trigonal Zr2SSe3 (P-3m1, no. 164), P-3m1 configuration, 25% heteroatomic pairs | LDA (remark: doubtful: it includes the strain energy of another functional's geometry) | formation energy: -1.43 eV per atom
CuO (P42/mnm) | r²SCAN+D3(BJ)-ATM | volume: 11.6 Å³ per atom [measured: CuO (C2/c): volume 10.13 Å³/atom (diffraction)]
LiBr (P63/mmc), -1% biaxial strain in the (10-10) plane | PBE+SOC | volume: 20.9 Å³ per atom [measured: unstrained LiBr (Fm-3m): volume 20.81 Å³/atom (diffraction)]
Ti3Mo3C2N4 (P-3m1) | GGA-PBEsol (remark: without LO-TO splitting) | highest zone-center phonon frequency: 659 cm⁻¹